DFT results

Within SOGGA, CdGa4As4Te (space group R3m) is found to have an enthalpy of formation of -0.2 eV atom⁻¹.
MgZnSe2 (space group Pna21, no. 33) was studied in DFT-LDA, where its mean atomic volume equals 24 Å3/atom.
Within HSE, SiO2 (space group P6322, no. 182) (under uniaxial strain of +2.4% in the [0001] direction) is found to have a mean atomic volume of 16 Å3/atom. Experiment gives unstrained SiO2 (P3221) a volume of 12.56 Å³/atom (298 K, diffraction).
Within r²SCAN, vacancy-ordered double perovskite Cs2TeCl6 is found to have a mean atomic volume of 33 Å3/atom. As measured, it has a volume of 31.69 Å³/atom (diffraction).
Within WC, CaNiRuSi2 (space group I-4m2, no. 119) (at the lattice parameters of CaPdRuSi2) is found to have a DOS near E_F (about ±0.2 eV) of 0.506 states/eV per atom.
Within HSE, BaFeSO (space group P21/m, no. 11) is found to have a net spin moment of 0.0 μB/atom.
BaAgP (space group P63/mmc, no. 194) was studied in HSE, where its calculated energy band gap equals 0.8 eV.
Within vdW-DF-C09, C (space group R-3m, no. 166) is found to have a lowest optical-branch frequency at the BZ center (negative for an imaginary mode) of 24.47 cm⁻¹.
LaCo (space group R-3m, no. 166) was studied in r²SCAN (remark: doubtful: the average over energy may be far from the value at the Fermi level itself, and can even change the other way), where its DOS near E_F (about ±0.2 eV) equals 1.399 states/eV per atom.
Within LDA+U, SrMgTi2O6 (space group Fm-3m, no. 225) is found to have a bulk modulus B of 201 GPa.
NbVW2 (space group Cmmm, no. 65) was studied in GGA-PBEsol, where its room-temperature resistivity equals 7 micro-ohm cm.
Within HSE, LaRu2P2 (space group I4/mmm) is found to have a mean atomic volume of 17 Å3/atom.
CaRhNiPb2 (space group I-4m2, no. 119) was studied in DFT-LDA, where its enthalpy of formation equals -0.2 eV atom⁻¹.
NaInS2 (space group R3m, no. 160) was studied in MS2 (remark: doubtful: it includes the strain energy of another functional's geometry), where its enthalpy of formation equals -1.0 eV atom⁻¹.
CsYHgBr6 (space group P312, no. 149) (external pressure of 3 GPa) was studied in r²SCAN (remark: without LO-TO splitting), where its maximum zone-center phonon frequency (no LO-TO splitting) equals 214 cm⁻¹.
Within HSE, CsRb2AsF6 (space group R3, no. 146) (remark: doubtful: two programs disagree under PBEsol) is found to have a c of 16.20 Å.
Sn5S4Te (space group R-3m, no. 166) was studied in GGA-PBEsol, where its lowest optical-branch frequency at the BZ center (negative for an imaginary mode) equals 10.39 cm⁻¹.
Within PBEsol+SOC, CrFe2Pd2 (space group I4/mmm, no. 139) (external pressure of 3 GPa) (remark: doubtful) is found to have a largest single-atom μ_orb (magnitude) of 0.062 Bohr magnetons.
Ag4S3O3 (space group P1, no. 1) (ε_biax = +2% in the (100) plane) was studied in GGA-PBEsol, where its lowest optical-branch frequency at the BZ center (negative for an imaginary mode) equals 72.70 cm⁻¹.
InSn (space group I41/amd, no. 141) was studied in r²SCAN, where its a-axis lattice constant equals 4.916 Å, its c equals 8.884 Å, its ρ_calc equals 7.225 g cm⁻³ and its average nearest-neighbour interatomic distance equals 3.313 Å.
Within GGA-PBEsol, 1T-NbTe2 (space group P-3m1, no. 164) is found to have a DOS near E_F (about ±0.2 eV) of 0.685 states/eV per atom and a ⟨v_F⟩ of 4.304 10⁵ m/s.
TiTaInC (space group P63mc, no. 186) was studied in GGA-PBEsol, where its enthalpy of formation equals -0.7 eV atom⁻¹.
Within r2SCAN+D3(BJ), Sb4Se3 (space group R-3m, no. 166) (external pressure of 2 GPa) is found to have a mean atomic volume of 27 Å3/atom.
Within GGA-PBEsol, Ti3Ru2Cu (space group P4/mmm, no. 123) (remark: without LO-TO splitting) is found to have a maximum zone-center phonon frequency (no LO-TO splitting) of 317 cm⁻¹.
Ti6O (space group P-31m, no. 162) was studied in PET-OMAD-S (machine-learned potential) (remark: without LO-TO splitting), where its maximum zone-center phonon frequency (no LO-TO splitting) equals 492 cm⁻¹.
YAgTiS4 (space group Imma, no. 74) was studied in r²SCAN, where its ρ_calc equals 4.003 g cm⁻³, its average nearest-neighbour interatomic distance equals 2.496 Å, its a-axis lattice constant equals 7.317 Å, its b-axis lattice constant equals 7.834 Å, its c equals 10.79 Å and its mean distance between the titanium site and the 6 closest atoms equals 2.467 Å.
Within r²SCAN, Mg2Zn3S5 (space group I-4m2, no. 119) is found to have a calculated energy band gap of 3.1 eV.
CaMg2S3 (space group Immm) was studied in DFT-LDA (remark: doubtful: it includes the strain energy of another functional's geometry), where its enthalpy of formation equals -1.8 eV atom⁻¹.
BaPdGeSi2 (space group I4mm, no. 107) was studied in r²SCAN, where its room-temperature resistivity equals 27 micro-ohm cm.
Within GGA-PBEsol, ZrAu2 (space group I4/mmm, no. 139) (remark: without LO-TO splitting) is found to have a maximum zone-center phonon frequency (no LO-TO splitting) of 191 cm⁻¹.
Within GGA-PBEsol, Cs2KRbCa4Sb4 (space group I4mm) (-1.5% uniaxial strain along [100], other dimensions held) (remark: without LO-TO splitting) is found to have a maximum zone-center phonon frequency (no LO-TO splitting) of 227 cm⁻¹.
Pd2AuIn (space group P4/mmm, no. 123) was studied in GGA-PBEsol, where its ρλ figure of merit for basal-plane transport equals 28.68 10⁻¹⁶ Ω m², its ρ_0λ along c equals 19.74 10⁻¹⁶ Ω m², its ν_VRH equals 0.337, its v_L (polycrystal) equals 4.307 km/s, its polycrystalline transverse sound velocity equals 2.138 km/s and its Debye temperature (elastic) equals 282.1 K.